Simulation summary

1. Ta₅As₄ [I4/m]: DFT (LDA) density of states within about 0.2 eV of the Fermi energy 0.370 states/eV per atom
2. Rh [Fm-3m], at 9 GPa: DFT (PBEsol) density of states within about 0.2 eV of the Fermi energy 1.209 states/eV per atom, ⟨vF⟩ 6.448 10⁵ m/s
3. Zr₂CO [R3̄m]: DFT (PBE) density of states within about 0.2 eV of the Fermi energy 0.302 states/eV per atom, ⟨vF⟩ 6.571 10⁵ m/s
4. GeSi₇ [R3], +0.8% biaxial strain in the (0001) plane: DFT (r2SCAN) (remark: doubtful) density of states within about 0.2 eV of the Fermi energy 0.050 states/eV per atom
5. MnCo₂ [P3̄m1], -1% uniaxial strain along [1-100]: DFT (PBE) density of states within about 0.2 eV of the Fermi energy 1.550 states/eV per atom, ⟨vF⟩ 2.847 10⁵ m/s
6. Hf2WMoN4 [C2/m]: revPBE density of states within about 0.2 eV of the Fermi energy 0.250 states/eV per atom
7. Ni4SiGe3 [Pm], -2.25% biaxial strain in the (010) plane, other dimensions held: DFT (PBEsol) density of states within about 0.2 eV of the Fermi energy 0.261 states/eV per atom, strain energy 14.66 meV atom⁻¹, mean in-plane stress σ∥ (positive = tensile) -8.350 GPa
8. MoGeSi [I4mm], +3% biaxial strain in the (001) plane: DFT (PBEsol) (remark: doubtful) density of states within about 0.2 eV of the Fermi energy 0.115 states/eV per atom
9. bcc tungsten: DFT (PBEsol) density of states within about 0.2 eV of the Fermi energy 0.462 states/eV per atom, ⟨vF⟩ 8.222 10⁵ m/s, modulus of rigidity (Hill average) 157.8 GPa, Hill-averaged Young's modulus 407.6 GPa, C11 548.9 GPa, C12 213.9 GPa [lab value: shear modulus = 160 GPa (bcc, polycrystal), Young's modulus = 411 GPa (bcc), C11 = 513 GPa (single crystal), C12 = 204.4 GPa (single crystal, 300 K)]
10. SnMoS₂Se₂ [P3m1]: r²SCAN+rVV10 density of states within about 0.2 eV of the Fermi energy 0.195 states/eV per atom
11. Si₂CGe [R3m]: DFT (PBE) density of states within about 0.2 eV of the Fermi energy 0.183 states/eV per atom
12. AuIn2 [Fm-3m]: AM05+SOC density of states within about 0.2 eV of the Fermi energy 0.352 states/eV per atom, ⟨vF⟩ 10.88 10⁵ m/s
13. WSeTe, sheet: DFT (r2SCAN) density of states within about 0.2 eV of the Fermi energy 0.237 states/eV per atom
14. cobalt aluminide [R3̄m], +0.75% uniaxial strain along [11-20]: DFT (PBEsol) density of states within about 0.2 eV of the Fermi energy 0.888 states/eV per atom, ⟨vF⟩ 3.480 10⁵ m/s, DOS spin polarization near EF -27.54 %, highest spin moment of any atom 0.643 μB, strain energy 0.159 meV atom⁻¹, σ_uniaxial (tensile > 0) 0.718 GPa
15. In2Au3Sb5 [R3m]: RPBE density of states within about 0.2 eV of the Fermi energy 0.656 states/eV per atom
16. Si₅C₃Ge₂ [R3m], +1% biaxial strain in the (0001) plane: DFT (PBE) density of states within about 0.2 eV of the Fermi energy 0.215 states/eV per atom, mean in-plane stress σ∥ (positive = tensile) 2.510 GPa
17. ScZnTlC2 [P-4m2]: DFT (PBE) (remark: doubtful) density of states within about 0.2 eV of the Fermi energy 0.232 states/eV per atom
18. NaScMn₄As₄ [C2/m]: DFT (PBEsol) density of states within about 0.2 eV of the Fermi energy 0.605 states/eV per atom, DOS spin polarization near EF -24.72 %, highest spin moment of any atom 1.917 μB
19. Al2AsSb [P-4m2]: SCAN density of states within about 0.2 eV of the Fermi energy 0.360 states/eV per atom
20. RuAl₃ [R3̄m]: DFT (r2SCAN) density of states within about 0.2 eV of the Fermi energy 0.410 states/eV per atom, ⟨vF⟩ 8.272 10⁵ m/s
21. PtSn4 [Ccce]: DFT (r2SCAN) density of states within about 0.2 eV of the Fermi energy 0.307 states/eV per atom
22. AgCu₂Sn [Amm2], -0.75% biaxial strain in the (100) plane: optB88-vdW density of states within about 0.2 eV of the Fermi energy 0.275 states/eV per atom, strain energy 1.432 meV atom⁻¹, mean in-plane stress σ∥ (positive = tensile) -0.836 GPa
23. BiP₃ [R3̄m], at 2 GPa: revTPSS density of states within about 0.2 eV of the Fermi energy 0.285 states/eV per atom
24. Pb₂Pd [I4/mmm]: TPSS density of states within about 0.2 eV of the Fermi energy 0.589 states/eV per atom, ⟨vF⟩ 7.586 10⁵ m/s
25. Ni₄In₃Al₃ [P2/m], -2.4% uniaxial strain along [100]: DFT (PBE) density of states within about 0.2 eV of the Fermi energy 0.320 states/eV per atom, σ_uniaxial (tensile > 0) -4.551 GPa
26. Zr₂CN [C2/m], +3.6% biaxial strain in the (001) plane: DFT (r2SCAN) density of states within about 0.2 eV of the Fermi energy 0.261 states/eV per atom, strain energy 50.40 meV atom⁻¹, mean in-plane stress σ∥ (positive = tensile) 16.69 GPa
27. Pt₂GeSi [Pmma], +2% biaxial strain in the (001) plane: DFT (r2SCAN) density of states within about 0.2 eV of the Fermi energy 0.180 states/eV per atom, mean in-plane stress σ∥ (positive = tensile) 5.211 GPa
28. AuBiH₄ [Cmmm]: rev-vdW-DF2 density of states within about 0.2 eV of the Fermi energy 0.236 states/eV per atom
29. VSn₂S₆, sheet: DFT (PBEsol) (remark: doubtful) density of states within about 0.2 eV of the Fermi energy 0.426 states/eV per atom
30. LaTiAl₂O₆ [R32], at 7.5 GPa: DFT (PBEsol) density of states within about 0.2 eV of the Fermi energy 0.274 states/eV per atom, DOS spin polarization near EF 100 %, highest spin moment of any atom 0.911 μB
31. Mo₃Al₅ [P4/mmm]: revTPSS density of states within about 0.2 eV of the Fermi energy 0.674 states/eV per atom
32. Li₃Cd [Fm3̄m], +0.75% uniaxial strain along [111]: DFT (LDA) (remark: doubtful: the k-mesh, or the interpolation on it, may be too coarse) density of states within about 0.2 eV of the Fermi energy 0.447 states/eV per atom, ⟨vF⟩ 7.736 10⁵ m/s